HSEsol predicts that a sheet of Bi2OS2 [P4/nmm] (1 layer) has a valence band maximum below the vacuum level of 5.4 eV.
DFT-PBE gives a film, in (11-20) orientation, of InAl2N3 (about 10 Å thick (on the ordered crystal's own axes)) a valence band maximum below the vacuum level of 5.2 eV.
DFT (r2SCAN) predicts that the (010) surface of GeSiO4 [Cmmm] (12.3 Å film) has a valence band maximum below the vacuum level of 8.1 eV.
HSE06@PBE gives a freestanding sheet of 3R-MoSe2 [R3m] (1 layer) a valence band maximum below the vacuum level of 5.4 eV.
BLYP predicts that the (010) surface of Pb2ZrTiO6 [Amm2] (8.0 Å film) has a valence band maximum below the vacuum level of 5.0 eV.
PBE+D3(BJ) gives a freestanding sheet of As2O3 [Fdd2] (1 layer) a valence band maximum below the vacuum level of 6.1 eV.
DFT (LDA) gives a sheet of Sb4Se3Te3 [Pm] (2 layers) (remark: doubtful) a valence band maximum below the vacuum level of 4.8 eV.
PW91 predicts that HfTiO4 (100) [I-4m2] (5.8 Å film) (remark: doubtful: the cells may differ in a second way, such as a distortion that only some of them made, so their differences needn't come from the stated change) has a valence band maximum below the vacuum level of 6.7 eV.
DFT-PBE gives BePdF6 (11-20) [R-3] (12.0 Å film) a valence band maximum below the vacuum level of 9.3 eV.
WC predicts that Cd2HgSTe2 (010) [Imm2] (8.9 Å film) has a valence band maximum below the vacuum level of 5.2 eV.
DFT (LDA) predicts that a freestanding sheet of CrFeBr6 [R3] (2 layers) (remark: not the ground state) has a valence band maximum below the vacuum level of 6.3 eV.
rVV10 predicts that a freestanding sheet of SnPb3O4 [I4mm] (2 layers) (remark: doubtful) has a valence band maximum below the vacuum level of 3.8 eV.
HSE06@PBE predicts that Cd2SSe (11-20) [P3m1] (6.4 Å film) has a valence band maximum below the vacuum level of 6.6 eV.
r2SCAN+D3(BJ) gives Mg2SnS3 (10-10) [P-3m1] (16.4 Å film) a valence band maximum below the vacuum level of 3.9 eV.
DFT (LDA) gives the (11-20) surface of CdZn4Se5 [R3m] (6.1 Å film) a valence band maximum below the vacuum level of 5.7 eV.
When the (110) surface of ZnS (F-43m) is measured, the ionisation energy is 7.5 eV ((110) face, photoemission). DFT-PBEsol gives zinc-blende ZnS (110) [F-43m] (9.5 Å film) a valence band maximum below the vacuum level of 6.0 eV.
DFT-PBEsol gives a (110) slab of thortveitite (Sc2Si2O7) [C2/m] (10.2 Å film) a valence band maximum below the vacuum level of 7.3 eV.
rev-vdW-DF2 predicts that a freestanding sheet of MnP2GeSe6 [C2] (1 layer) has a valence band maximum below the vacuum level of 5.2 eV.
rSCAN predicts that In2CS (11-20) [P3m1] (7.6 Å film) has a valence band maximum below the vacuum level of 5.1 eV.
DFT (r2SCAN) gives a freestanding sheet of SnGeS2Se2 [Pm] (2 layers) (remark: doubtful) a valence band maximum below the vacuum level of 6.4 eV.
Measurements on In2O3 (Ia-3) find an ionisation energy of 8.15 eV. DFT-PBE predicts that corundum-type In2O3 (0001) (7.4 Å film) has a valence band maximum below the vacuum level of 6.6 eV.
DFT-PBE gives SnGe2SeTe2 (11-20) [P3m1] (6.3 Å film) a valence band maximum below the vacuum level of 4.5 eV.
PBE+D3(BJ) gives a freestanding sheet of Mo2SSe3 [Pmn21] (2 layers) (remark: doubtful) a valence band maximum below the vacuum level of 5.4 eV.
HSE06@PBE gives a freestanding sheet of SnPtS4 [P2/m] (3 layers) a valence band maximum below the vacuum level of 6.5 eV.
DFT (LDA) predicts that a sheet of LiOH [P4/nmm] (1 layer) has a valence band maximum below the vacuum level of 5.3 eV.
r2SCAN+D3(BJ) predicts that a freestanding sheet of BiSbTe2Se [R3m] (2 layers) (remark: doubtful) has a valence band maximum below the vacuum level of 5.6 eV.
PBE+D3 gives the (010) surface of Li2ZnGeO4 [C2/m] (5.8 Å film) a valence band maximum below the vacuum level of 6.2 eV.
DFT (LDA) gives the (110) surface of NaAlAsI [Fmmm] (8.8 Å film) a valence band maximum below the vacuum level of 4.5 eV.
DFT (LDA) gives C2Si (11-20) [P3m1] (5.9 Å film) a valence band maximum below the vacuum level of 5.4 eV.
DFT-PBEsol predicts that the (001) surface of Na4SnS4 [P-421c] (13.9 Å film) has a valence band maximum below the vacuum level of 5.9 eV.
WC gives CsKSe (110) [F-43m] (14.2 Å film) a valence band maximum below the vacuum level of 3.2 eV.
DFT-PBE gives a (010) film of ScInN2 (about 9 Å thick, with Y for the outermost Sc) a valence band maximum below the vacuum level of 3.4 eV.